Simulation summary

* monoclinic Ga3Al2As4P [Cm]: PET-OMAD-S (machine-learned potential) ΔEf -0.37 eV per atom
* tetragonal Hf5CP4 [I4/m]: LAK (remark: doubtful: it includes the strain energy of another functional's geometry) ΔEf -1.17 eV per atom
* rhombohedral Li6AgZn [R-3m]: PBE (remark: doubtful: it includes the strain energy of another functional's geometry) ΔEf -0.12 eV per atom
* orthorhombic Ga2Al2SbAs3 [Fmm2]: r²SCAN (remark: doubtful: it includes the strain energy of another functional's geometry) ΔEf -0.45 eV per atom
* orthorhombic tungsten(IV) telluride, 2D form, 1 layer thick: PET-MAD-S 1.6 (machine-learned potential) (remark: doubtful: it includes the strain energy of another functional's geometry) ΔEf -0.11 eV per atom
* monoclinic VWSi4 [C2/m]: SevenNet-l3i5 (machine-learned potential) ΔEf -0.40 eV per atom
* HfZrSe3Te [Pm]: PET-MAD-S 1.6 (machine-learned potential) (remark: doubtful: it includes the strain energy of another functional's geometry) ΔEf -1.41 eV per atom
* monoclinic YScIn2N4 [P2/m]: LDA ΔEf -1.09 eV per atom
* rhombohedral NiHfO3 [R-3]: PBE (remark: doubtful) ΔEf -2.21 eV per atom
* rhombohedral Bi2FeRuO6 [R3]: PBEsol ΔEf -1.15 eV per atom
* monoclinic La4N3H3 [P2/m]: PET-MAD-S 1.6 (machine-learned potential) ΔEf -1.22 eV per atom
* triclinic ZnCd3Se4O12 [P-1]: LDA ΔEf -1.23 eV per atom
* orthorhombic Zn3TeO2 [Cmc21]: MACE-MPA-0 (machine-learned potential) ΔEf -1.06 eV per atom
* tetragonal Na2TaNbO6 [P4/m]: PBE ΔEf -2.57 eV per atom
* monoclinic Bi5SbSeTe8 [Cm]: PBE+D3 (remark: doubtful: it includes the strain energy of another functional's geometry) ΔEf -0.24 eV per atom
* orthorhombic Hf2Nb3 [Fmmm]: PET-MAD-S 1.6 (machine-learned potential) ΔEf 0.10 eV per atom
* β-Y2Si2O7 [C2/m]: revPBE (remark: doubtful: it includes the strain energy of another functional's geometry) ΔEf -3.03 eV per atom
* monoclinic NiCu [C2/m]: vdW-DF-C09 (remark: doubtful: it includes the strain energy of another functional's geometry) ΔEf 0.04 eV per atom
* V2CN [P4/mmm]: LDA ΔEf -1.02 eV per atom
* tetragonal Sn3PbSeS3 [P4/mmm]: r²SCAN (remark: doubtful: it includes the strain energy of another functional's geometry) ΔEf -0.46 eV per atom
* orthorhombic Cu3Zn2 [Immm]: PET-OMat-S (machine-learned potential) ΔEf -0.08 eV per atom
* rhombohedral BiSb3Se2Te4 [R3m]: MACE-MPA-0+D3(BJ) (machine-learned potential) ΔEf -0.23 eV per atom
* orthorhombic platinum monosilicide [Pnma]: optB88-vdW (remark: doubtful: it includes the strain energy of another functional's geometry) ΔEf -0.58 eV per atom [lab value: formation enthalpy = -120 kJ/mol (298.15 K)]
* monoclinic NaAgH2F4 [C2/m]: SevenNet-0 (machine-learned potential) ΔEf -1.78 eV per atom